Formula  Symmetry  Case  Method  Calculated E_gap [eV]  lab value
Al3B2N3As2  R3m  -  HSE06  0.00  -
CH6BF4N3  R3m  at 6 GPa  LDA  5.56  CH6BF4N3 (R3m) at ambient pressure: optical gap = 6.42 eV (UV transmission cut-off edge)
RuIrMnTi  P4/nmm  -  r2SCAN  0.00  -
SrYMg4Pd2  Amm2  -  mBEEF  0.00  -